[GW (G0W0 from r2SCAN)] rhombohedral ScLaO₃ in R3̄c: calculated E_g^dir = 6.31 eV, calculated band gap with SOC = 6.31 eV, calculated lowest direct energy gap with spin–orbit effects = 6.31 eV [experimental value: ScLaO3 (Pnma): band gap 6.0 eV (onset of optical conductivity)]
[revTPSS] orthorhombic SbSeI in Pnma: calculated E_g^dir = 1.48 eV